1. TiSi2NbC4 (P3m1), neutral O interstitial, 32-atom cell: hybrid DFT (HSE06) density of states within about 0.4 eV of the Fermi level 0.137 states/eV per atom
2. tetragonal Sn₄Ru₄Sr₃ (I4̄2m), neutral point defect V_Sn, 33-atom host supercell: r2SCAN+SOC density of states within about 0.4 eV of the Fermi level 0.681 states/eV per atom
3. PtSeTe (P3m1): TM density of states within about 0.4 eV of the Fermi level 0.359 states/eV per atom
4. orthorhombic In₃Au₄MgSr₂ (C222), point defect Cd_Au (site 1 of 3), 1/12 substitution: mBEEF density of states within about 0.4 eV of the Fermi level 0.459 states/eV per atom
5. triclinic Zn₁₁CoMg (P1̄), point defect Sn_Zn (next to 1 Co, 2 Mg and 9 Zn), 1/22 substitution: DFT (r2SCAN) density of states within about 0.4 eV of the Fermi level 0.320 states/eV per atom
6. L12 FeNi₃ (Pm3̄m): DFT (r2SCAN) density of states within about 0.4 eV of the Fermi level 0.619 states/eV per atom, spin polarisation near the Fermi level -59.90 %, largest spin moment on one atom 3.136 μB; vs experiment: ordered moment = 3.1 μB (single crystal, for Fe, 300 K, atomically ordered, neutron scattering)
7. hexagonal GaCuMn (P6₃/mmc), point defect Fe_Cu, 1/12 substitution: DFT (r2SCAN) density of states within about 0.4 eV of the Fermi level 0.486 states/eV per atom, spin polarisation near the Fermi level -36.67 %, largest spin moment on one atom 3.424 μB
8. tetragonal Pd₆PtCr (P4/mmm): rev-vdW-DF2 density of states within about 0.4 eV of the Fermi level 1.414 states/eV per atom, spin polarisation near the Fermi level 29.70 %, largest spin moment on one atom 2.807 μB
9. tetragonal AlGaTi (I4₁/amd): SG4 density of states within about 0.4 eV of the Fermi level 0.445 states/eV per atom
10. triclinic LaBa₃O₄ (P1̄), point defect N_O (next to 4 Ba and 2 La), 1/16 substitution: WC density of states within about 0.4 eV of the Fermi level 0.190 states/eV per atom
11. tetragonal NiPdGe (P4/nmm), point defect Fe_Ni, 25% Fe-doped: hybrid DFT (HSE06) density of states within about 0.4 eV of the Fermi level 0.220 states/eV per atom, spin polarisation near the Fermi level -32.01 %, net spin moment of the cell 2.048 μB, largest spin moment on one atom 2.697 μB
12. tetragonal CrNdO₄ (I4₁/amd): PBEsol+U density of states within about 0.4 eV of the Fermi level 0.386 states/eV per atom, spin polarisation near the Fermi level 100 %, largest spin moment on one atom 2.848 μB; vs experiment: ordered moment = 0.66 μB (for Cr, at 2 K, by neutron diffraction, on a powder)
13. ZrCu3 (C2/m), neutral B interstitial, 36-atom cell: r2SCAN+D3(BJ)-ATM density of states within about 0.4 eV of the Fermi level 0.749 states/eV per atom
14. orthorhombic ZnCu₉Au₃Ba₆As₁₁ (C222): hybrid DFT (HSE06) density of states within about 0.4 eV of the Fermi level 0.277 states/eV per atom
15. L12 Rh₃Ti: mTASK density of states within about 0.4 eV of the Fermi level 0.760 states/eV per atom
16. L12 Ru₃Nb: MVS density of states within about 0.4 eV of the Fermi level 1.069 states/eV per atom
17. monoclinic NiPdNa₂O₄ (P2/m), point defect Cu_Pd, 25% Cu-doped: TASK density of states within about 0.4 eV of the Fermi level 0.289 states/eV per atom, spin polarisation near the Fermi level -5.46 %, net spin moment of the cell 9.002 μB, largest spin moment on one atom 1.510 μB
18. BaSrCu2Ge6 (Amm2): DFT (r2SCAN) density of states within about 0.4 eV of the Fermi level 0.227 states/eV per atom, shear modulus (Hill average) 37.80 GPa, Young's modulus (Hill average) 95.85 GPa, energy of mixing from SrCuGe3 and BaCuGe3 in the I4mm structure 2.634 meV/atom, Poisson's ratio (Hill average) 0.268, longitudinal speed of sound in a polycrystal 4.330 km/s
19. cubic Ni₂Sc₂Se₇ (Fd3̄m): DFT (LDA) density of states within about 0.4 eV of the Fermi level 0.426 states/eV per atom
20. hexagonal Ni₃SrSi₂ (P6₃/mmc), neutral point defect V_Sr, 36-atom host supercell: DFT (r2SCAN) density of states within about 0.4 eV of the Fermi level 0.471 states/eV per atom
21. rhombohedral AgBa₆N (R3̄), neutral point defect Bᵢ, 32-atom host supercell: HISS density of states within about 0.4 eV of the Fermi level 0.864 states/eV per atom
22. tetragonal Ni₅CoS₈ (I4̄m2): DFT (PBEsol) density of states within about 0.4 eV of the Fermi level 0.575 states/eV per atom
23. orthorhombic Au₂Ti₃Zr₃ (Pmm2), neutral point defect V_Au (site 2 of 2), 32-atom host supercell: DFT (PBEsol) density of states within about 0.4 eV of the Fermi level 1.154 states/eV per atom
24. tetragonal AlGa₆La (P4/mmm), point defect Ni_Al, 1/4 substitution: DFT (r2SCAN) density of states within about 0.4 eV of the Fermi level 0.334 states/eV per atom
25. cubic ZnMn₃C (Pm3̄m), point defect P_C, 25% P-doped: rev-vdW-DF2 density of states within about 0.4 eV of the Fermi level 0.997 states/eV per atom, spin polarisation near the Fermi level -17.38 %, net spin moment of the cell 20.19 μB, largest spin moment on one atom 1.826 μB
26. cubic Fe₄TaHf (F4̄3m), point defect Nb_Ta, 25% Nb-doped: hybrid DFT (HSE06) density of states within about 0.4 eV of the Fermi level 0.391 states/eV per atom, spin polarisation near the Fermi level 54.11 %, net spin moment of the cell 35.76 μB, largest spin moment on one atom 3.030 μB
27. ScRhCu4 (F-43m): WC density of states within about 0.4 eV of the Fermi level 0.623 states/eV per atom
28. hexagonal Ga₂CoTi₆ (P6̄2m), neutral point defect V_Ti (14-fold site), 27-atom host supercell: r2SCAN+rVV10 density of states within about 0.4 eV of the Fermi level 1.061 states/eV per atom
29. TaNb4CN4 (I4mm): hybrid DFT (HSE06) (remark: doubtful: the average over energy may be far from the value at the Fermi level itself, and can even change the other way) density of states within about 0.4 eV of the Fermi level 0.305 states/eV per atom
30. orthorhombic V₄NbB₆ (Cmmm), point defect Mo_V (site 2 of 2), 1/16 substitution: DFT (PBEsol) density of states within about 0.4 eV of the Fermi level 0.374 states/eV per atom
31. monoclinic Sc₆Ge₂PS₃ (C2/m), neutral point defect V_Ge, 36-atom host supercell: hybrid DFT (HSE06) density of states within about 0.4 eV of the Fermi level 0.242 states/eV per atom
32. Hf3Mn2Ag (P4/mmm), Au substituting for Ag, 1 in 4: vdW-DF2 density of states within about 0.4 eV of the Fermi level 0.838 states/eV per atom